First-principles data

We ran LDA on Si2GeC (P-4m2, #115) and found that its density of states within about 0.2 eV of the Fermi level is 0.214 states/eV per atom and its mean Fermi velocity is 5.208 10⁵ m/s. When the copper silver oxide CuAg3O2 (R-3m, #166) is calculated with PBE, the volume is 17 Å³ per atom. We ran PBE+U on Ba3Cr2O6 (I4/mmm) and found that its energy of formation is -2.7 eV per atom. When titanium nickelide (Pmma, #51) (pressure: 9 GPa) is calculated with SCAN, the density of states within about 0.4 eV of the Fermi level is 0.898 states/eV per atom. We ran MACE-MPA-0 (machine-learned potential) on WSiC2 (P3m1, #156) and found that its volume is 11 Å³ per atom. When theta-aluminum(III) oxide (C2/m, #12) is calculated with PBEsol, the shortest distance from Al to another atom is 1.762 Å. We ran PBEsol on intermetallic TaNbW2Mo2 (Amm2, #38) ((100) in-plane biaxial strain of -1.6%) and found that its volume is 16 Å³ per atom. We ran LDA on AuBr (Fm-3m) and found that its volume is 22 Å³ per atom. In the lab, AuBr (I41/amd) shows a volume of 27.85 Å³/atom (diffraction). We ran PBE on BiSbO4 (Cmmm) (+2.4% uniaxial strain along [001]) and found that its lowest optical phonon at the zone centre (negative if imaginary) is 78.03 cm⁻¹ and its mean electronic relative permittivity is 6.606. When the barium tin sulfide BaSnS2 (R-3m, #166) (fixed PbSnS2 cell) is calculated with PET-OMat-S (machine-learned potential), the lowest optical phonon at the zone centre (negative if imaginary) is 63.82 cm⁻¹. When L12-ordered Fe3Au is calculated with AM05, the density of states within about 0.2 eV of the Fermi level is 0.971 states/eV per atom, the mean Fermi velocity is 3.600 10⁵ m/s, the spin polarisation near the Fermi level is -67.51 %, the largest spin moment on one atom is 2.585 μB, the shear modulus (Hill average) is 71.71 GPa and the Young's modulus (Hill average) is 190.6 GPa. We ran PBEsol on scandium orthoaluminate (R3c, #161) (pressure: 7.5 GPa) and found that its change in volume is -3.732 %.